Calculated properties

With optB88-vdW, we obtain for SiO2 (Pccn) (+1% biaxial strain in the (100) plane) an average volume per atom of 13.9 Å^3/atom. Experimentally, unstrained SiO2 (P3121) has a volume of 12.58 Å³/atom (diffraction). With GGA-PBEsol, we obtain for a nanosheet of cobaltous fluoride (CoF2) a mean nearest-neighbor separation of 2.042 Å, a vertical distance between the top and bottom atoms of 1.982 Å and a mean F-site bond distance (CN = 3) of 2.042 Å. Calculations on Ga2Ni2YC (I4/mmm, No. 139) with GGA-PBEsol (remark: doubtful: it includes the strain energy of another functional's geometry) yield a ΔE_f of -0.21 eV per atom. Calculations on Si7C3 (R3m, No. 160) (+1.5% biaxial strain in the (0001) plane) with BLYP (remark: doubtful) yield an elastic strain energy of 3.515 meV per atom. Calculations on Cd2SeTe (P3m1, No. 156) (+3% biaxial strain in the (0001) plane) with PBE+D2 yield a calculated smallest direct gap of 0.251 eV. Calculations on Pd6FeMn (Fm-3m, No. 225) with GGA-PBEsol yield a magnetic moment of 1.12 Bohr magnetons per atom. Calculations on As2Te2S (R3m, No. 160) with HSE06@PBE yield a calculated E_gap of 0.50 eV. With GGA-PBEsol, we obtain for a nanosheet of elemental silicon (Si) a lowest optical phonon frequency at Γ (imaginary shown as negative) of -125.9 cm^-1. With GGA-PBE, we obtain for NaLiB2O4 (C2) a calculated E_gap of 6.68 eV. Calculations on rock-salt chromium(III) nitride (Fm-3m, No. 225) with GGA-PBE (remark: not the ground state) yield an average volume per atom of 8.9 Å^3/atom. When it is measured, the volume is 8.92 Å³/atom (diffraction). Calculations on Hf2TiSiO8 (I-4m2) with GGA-PBEsol yield a static relative permittivity of 16.5. With GGA-PBE, we obtain for Bi2LuO4Cl (P4/mmm, No. 123) (-1.5% biaxial strain in the (001) plane) an average volume per atom of 16.5 Å^3/atom. In the lab, unstrained Bi2LuO4Cl (P4/mmm) shows a volume of 16.18 Å³/atom (diffraction). With CHGNet 0.3.0 (machine-learned potential), we obtain for lanthanum diantimonide (LaSb2) (Cmcm, No. 63) (-1% biaxial strain in the (001) plane) (remark: doubtful: it relaxed to a cell whose proportions differ from the given one's by over 8%) an elastic strain energy of 0.991 meV per atom and a mean biaxial stress (tension positive) of -0.530 GPa. With r²SCAN, we obtain for Hg2SSe (P-4m2, No. 115) (-0.5% biaxial strain in the (001) plane) (remark: doubtful: it includes the strain energy of another functional's geometry) an elastic strain energy of -0.541 meV per atom. With PBE+D3(BJ), we obtain for beta-H2CdO2 (-1.6% biaxial strain in the (0001) plane) a lowest optical phonon frequency at Γ (imaginary shown as negative) of 239.4 cm^-1, an average ε_∞ of 3.514, a directionally averaged long-wavelength refractive index of 1.875 and an optical birefringence (extraordinary minus ordinary) of -0.185. Experiment gives unstrained H2CdO2 (P-3m1) a refractive index of 1.7 (at 589 nm, along c). With PET-MAD-S 1.6 (machine-learned potential), we obtain for Ga3In2N5 (R3m, No. 160) (remark: without LO-TO splitting) a highest Γ-point phonon frequency of 714 cm^-1. With PBE+U, we obtain for titanium(IV) oxide (TiO2) (Fd-3m, No. 227) (+3% biaxial strain in the (001) plane) an elastic strain energy of 7.847 meV per atom and a mean biaxial stress (tension positive) of 1.671 GPa. Calculations on WC-type molybdenum mononitride (P-6m2, No. 187) with GGA-PBE yield an average volume per atom of 10.2 Å^3/atom. Measurements on MoN (P63mc) find a volume of 10.01 Å³/atom (diffraction). With LDA, we obtain for CoWP (Pnma) (at 3 GPa) an average volume per atom of 11.6 Å^3/atom. Calculations on chalcopyrite CuGaSe2 (I-42d) (-1.6% biaxial strain in the (001) plane) with LDA yield an elastic strain energy of 3.181 meV per atom and a mean biaxial stress (tension positive) of -1.536 GPa. Calculations on TaBa2ScO6 (P4/mmm, No. 123) (P4/mmm order with 67% unlike pairs) with LDA (remark: doubtful: it includes the strain energy of another functional's geometry) yield a total-energy difference E − E(ordered Pmm2) of -35.77 meV per atom. With r²SCAN, we obtain for PbSi4C5 (P3m1, No. 156) a ΔE_f of 0.17 eV per atom. Calculations on H12CuSnN2O6 (P-1) with rev-vdW-DF2 (remark: doubtful) yield a harmonic average of the effective mass of holes over crystal directions of 3.187 mₑ. With GGA-PBEsol, we obtain for BST 50/50 (BaSrTi2O6) (Amm2, No. 38) (+1% uniaxial strain along [100]) an average volume per atom of 12.3 Å^3/atom. Calculations on PbCdCs2F6 (Fm-3m, No. 225) with HSE yield a calculated E_gap of 5.14 eV. With GW (G₀W₀@PBEsol), we obtain for Ge4SSe2Te (Pm, No. 6) a calculated E_gap of 0.84 eV. With r²SCAN+rVV10, we obtain for a nanosheet of aluminium nitride (AlN) (+1.6% biaxial strain in its plane) an E_vac − E_VBM of 5.56 eV. Calculations on CaNi5 (P6/mmm) (on the lattice of CaZn5) with LDA yield a density of states within about 0.2 eV of the Fermi energy of 1.491 states/eV per atom, a DOS spin polarization near E_F of -69.36 % and a highest spin moment of any atom of 0.561 μB. Calculations on B1 carborundum with GGA-PBE yield a density of states within about 0.2 eV of the Fermi energy of 0.151 states/eV per atom, an average electron speed at the Fermi level of 5.057 10⁵ m/s, a modulus of rigidity (Hill average) of 197.3 GPa, an isotropic Young's modulus in the Voigt–Reuss–Hill (VRH) scheme of 466.6 GPa, a C11 of 386.9 GPa and a C12 of 174.1 GPa. Experimentally, SiC (α, P63mc) has a shear modulus of 178 GPa (ceramic, 298 K, sintered) and a Young's modulus of 410 GPa (ceramic of density 3.10 g/cm3). With r²SCAN, we obtain for K2CO3 (P63/mmc) (+3% uniaxial strain along [0001]) an average volume per atom of 16.5 Å^3/atom. When unstrained K2CO3 (P21/c) is measured, the volume is 15.71 Å³/atom (diffraction). Calculations on Pb2SeTe (Cm, No. 8) with HSE06@PBE yield a calculated E_gap of 0.95 eV. As measured, PbSe0.5Te0.5 (alloy, Fm-3m) has a band gap of 0.3 eV (300 K, optical gap). With r²SCAN+rVV10, we obtain for Cu4Zn4AsP3 (P-43m) (+3% biaxial strain in the (001) plane) a density of states within about 0.4 eV of the Fermi energy of 0.073 states/eV per atom and a mean biaxial stress (tension positive) of 2.982 GPa.